[r2SCAN] chalcopyrite MgSiN2 (I-42d), +3% uniaxial strain along [110] (remark: without LO-TO splitting): ω_max(Γ) = 882 cm^-1; vs measured: unstrained MgSiN2 (wurtzite-derived orthorhombic, Pna21): highest zone-centre phonon 1026 cm⁻¹ (powder, Raman)